Simulation summary

Si₄TaTi₂V (space group Pmmm), under biaxial strain of -1.2% in the (001) plane; DFT-PBE; DOS near EF (about ±0.2 eV): 0.553 states/eV per atom; strain-induced change in total energy: 2.212 meV/atom; mean in-plane stress (negative in compression): -2.047 GPa
TiTa2Al9 (space group Fmmm); DFT-PBEsol (remark: without LO-TO splitting); highest optical phonon frequency at Γ: 382 cm^-1
Sr2IrO4 (space group I4/mmm); DFT-PBE; volume: 14.3 Å3/atom; vs observed: Sr2IrO4 (I41/acd): volume 13.89 Å³/atom (diffraction)
CdO₆Sn₂Zn (space group R3), (101̄0)-plane biaxial strain: +1.5%, cell clamped out of plane; SevenNet-l3i5 (machine-learned potential); strain-induced change in total energy: 4.675 meV/atom; mean in-plane stress (negative in compression): 3.712 GPa